{"compound": "Cd3 Pb4 Se1 Te6", "space_group": "C2/m", "method": "HSE", "computed largest energy gap near the Fermi level [eV]": 0.552, "computed occupied-unoccupied gap [eV]": 0.552}
{"compound": "Ge2 Si1", "space_group": "P31m", "method": "HSE", "computed largest energy gap near the Fermi level [eV]": 0.951, "computed occupied-unoccupied gap [eV]": 0.951}
{"compound": "Cd2 Mg2 Se3 Te1", "space_group": "C2", "method": "HSE", "computed largest energy gap near the Fermi level [eV]": 2.351, "computed occupied-unoccupied gap [eV]": 2.351}
{"compound": "stannite-type copper zinc tin sulfide", "system": "O_S, substitution level 1/16", "method": "AK13", "computed largest energy gap near the Fermi level [eV]": 0.948, "computed occupied-unoccupied gap [eV]": 0.467}
{"compound": "Cu2MoO5", "space_group": "C2/m", "method": "HSE", "remark": "doubtful", "computed largest energy gap near the Fermi level [eV]": 2.824}
{"compound": "Mo3 Se6 Te2 W1", "space_group": "Imm2", "method": "rev-vdW-DF2", "computed largest energy gap near the Fermi level [eV]": 0.792, "computed occupied-unoccupied gap [eV]": 0.792}
{"compound": "h-tungsten(VI) oxide", "space_group": "P6/mmm", "system": "Ag_W, 11.1% Ag doping", "method": "HSE", "remark": "doubtful", "computed largest energy gap near the Fermi level [eV]": 1.061, "expt.": "WO3 (hexagonal, P6/mmm): band gap = 2.74 eV (nanostructure, UV-vis diffuse reflectance)"}
{"compound": "aluminum tetraoxycarbide", "space_group": "Cmc21", "method": "HSE", "computed largest energy gap near the Fermi level [eV]": 5.151, "computed occupied-unoccupied gap [eV]": 5.151}
{"compound": "K5AuBi2", "space_group": "R-3m", "system": "Cs substituting for K (next to 6 Bi and 8 K), 1 in 20", "method": "GGA-PBEsol", "computed largest energy gap near the Fermi level [eV]": 0.324, "computed occupied-unoccupied gap [eV]": 0.324}
{"compound": "germania", "space_group": "I-42d", "method": "rev-vdW-DF2", "computed largest energy gap near the Fermi level [eV]": 3.479, "computed occupied-unoccupied gap [eV]": 3.479, "expt.": "GeO2 (rutile, P42/mnm): band gap = 4.6 eV"}
{"compound": "Ca3Y3AgS8", "space_group": "R-3m", "method": "SOGGA11-X", "computed largest energy gap near the Fermi level [eV]": 2.947, "computed occupied-unoccupied gap [eV]": 2.947}
{"compound": "Nb1 O10 V3", "space_group": "Pm", "system": "Ta_V (site 1 of 3), 16.7% Ta doping", "method": "BLYP", "computed largest energy gap near the Fermi level [eV]": 1.698, "computed occupied-unoccupied gap [eV]": 1.698}
{"compound": "BaSiP2O8", "space_group": "C2/m", "system": "Mo substituting for Si, 1 in 4", "method": "DD-r2SCANH", "remark": "doubtful", "computed largest energy gap near the Fermi level [eV]": 4.489}
{"compound": "Al1 As2 Ga2 Sb1", "space_group": "P3m1", "system": "Si_As (site 1 of 4), substitution level 1/12", "method": "HSE", "computed largest energy gap near the Fermi level [eV]": 0.440, "computed occupied-unoccupied gap [eV]": 0.000}
{"compound": "Al1 As1 Se3", "space_group": "C2/m", "method": "r2SCAN+D3(BJ)-ATM", "computed largest energy gap near the Fermi level [eV]": 1.050, "computed occupied-unoccupied gap [eV]": 1.050}
{"compound": "Ga2 Ge1 O8 Sc2", "space_group": "C2/m", "system": "Sc_Ga[0], supercell of 26 atoms", "method": "evGW0@PBEsol", "computed largest energy gap near the Fermi level [eV]": 5.448, "computed occupied-unoccupied gap [eV]": 5.448}